First-principles data

monoclinic Zn2Si2PSb2As (C2), +1.5% biaxial strain parallel to (001) | DFT-HSE06 | lattice parameter a 12.86 angstrom | cell length b 5.920 angstrom | lattice parameter c 5.697 angstrom | ρ_calc 4.601 g/cm^3 | mean nearest-neighbour (NN) spacing 2.418 angstrom | smallest first-neighbour distance of silicon 2.307 angstrom
tetragonal CsCuBr3 (cesium copper tribromide) (I4/mmm) | DFT-r2SCAN | lattice parameter a 7.445 angstrom | lattice parameter c 11.15 angstrom | ρ_calc 4.687 g/cm^3 | mean nearest-neighbour (NN) spacing 2.640 angstrom
orthorhombic silver aluminum oxide, -1% biaxial strain parallel to (001) | DFT-r2SCAN | lattice parameter a 5.338 angstrom | cell length b 6.899 angstrom | lattice parameter c 5.476 angstrom | ρ_calc 5.496 g/cm^3 | mean nearest-neighbour (NN) spacing 1.900 angstrom | smallest first-neighbour distance of oxygen 1.753 angstrom [measured: AgAlO2 (Pna21): a = 5.431, b = 6.98, c = 5.375 Å (diffraction, on the paper's own axes)]
trippkeite (copper(II) metaarsenite) | r2SCAN+D3(BJ) | lattice parameter a 8.544 angstrom | lattice parameter c 5.533 angstrom | ρ_calc 4.562 g/cm^3 | mean nearest-neighbour (NN) spacing 1.811 angstrom | smallest first-neighbour distance of arsenic 1.771 angstrom | longest As–neighbour distance in the first coordination sphere 1.828 angstrom [measured: a = 8.592, c = 5.573 Å (tetragonal trippkeite (schafarzikite type), crystal structure determination), density = 4.49 g/cm³ (trippkeite, single crystal)]
TaNb4Ru5 (P2/m), at 5 GPa | DFT-r2SCAN | lattice parameter a 6.902 angstrom | cell length b 3.049 angstrom | lattice parameter c 7.415 angstrom | ρ_calc 11.33 g/cm^3 | mean nearest-neighbour (NN) spacing 2.626 angstrom | smallest first-neighbour distance of tantalum 2.619 angstrom
Sc3SnN2 (P63/mmc), at 6 GPa | DFT-r2SCAN | lattice parameter a 3.222 angstrom | lattice parameter c 19.34 angstrom | ρ_calc 5.378 g/cm^3 | mean nearest-neighbour (NN) spacing 2.334 angstrom | avg. NN distance at the Sn site (12 neighbors) 3.125 angstrom
monoclinic intermetallic BaSrNi2Sn2 (Cm), +0.75% biaxial strain parallel to (001) | DFT-r2SCAN | lattice parameter a 12.57 angstrom | cell length b 4.451 angstrom | lattice parameter c 5.845 angstrom | ρ_calc 5.997 g/cm^3 | mean nearest-neighbour (NN) spacing 2.668 angstrom | smallest first-neighbour distance of barium 2.979 angstrom
brannerite-type zinc metavanadate, uniaxial strain ε = +1% along [001] | DFT-r2SCAN | lattice parameter a 9.263 angstrom | cell length b 3.481 angstrom | lattice parameter c 6.638 angstrom | ρ_calc 4.398 g/cm^3 | mean nearest-neighbour (NN) spacing 1.746 angstrom | smallest first-neighbour distance of oxygen 1.672 angstrom [measured: ZnV2O6 (monoclinic ambient phase, C2/m): a = 9.265, b = 3.524, c = 6.589 Å (300 K, powder XRD, on the paper's own axes); unstrained ZnV2O6 (C2): density = 4350 kg/m³]